La2CoMnO6 [R-3]; PBEsol, harmonic; top of the phonon spectrum by PBEsol: 628 cm⁻¹; most imaginary phonon (negative, or 0 if there is none) by PBEsol: 0 cm⁻¹; lowest optical phonon at Γ (negative if imaginary) by PBEsol: 37 cm⁻¹
Ge4Ir6As4S9 [Cmc21]; DFT (r2SCAN); volume: 17.2 Å³ per atom
Ti2MoIr [Fm-3m]; DFT (r2SCAN); phonon-limited resistivity at 300 K along the best direction in r2SCAN: 19.01 μΩ cm
Cs3CuPdS4 [Cmc21]; hybrid DFT (HSE06); computed band gap: 1.28 eV
Cr2Ti3CN4 [Immm]; DFT (r2SCAN); net magnetic moment: 0.00 μB per atom
YBrCl4 [P21]; r²SCAN+rVV10; volume: 25.6 Å³ per atom
Li6AlCrO4F4 [P2/c]; r²SCAN+U; largest atomic moment: 2.40 μB; magnetisation: 0.00 T; lead of parallel spins over the best other order: -45 meV per magnetic atom
Zn3SeS2 [Imm2]; DFT (r2SCAN); hole mass in the heaviest direction: 3.439 mₑ; holes' distance to the next band at their edge: 0.09 eV
BiCl3 [P-31c]; r²SCAN+D4; volume: 29.0 Å³ per atom [experimental value: BiCl3 (Pna21): volume = 27.58 Å³/atom (diffraction)]
Tb2RuIn [Fm-3m]; a learned potential, quasi-harmonic to first order, on a structure that the potential relaxed and DFT didn't; thermal expansion along c at 300 K by a learned potential: 10.6 10⁻⁶/K
Sr2Bi2CuO6 [I4/mmm]; DFT (r2SCAN); computed band gap: 0.00 eV
Ta3Ni4P4 [Pm]; DFT (r2SCAN); density: 10.12 g/cm³; energy above competing phases: 6 meV/atom; cohesive energy: 5.86 eV/atom; states at Fermi level: 0.55 per eV per atom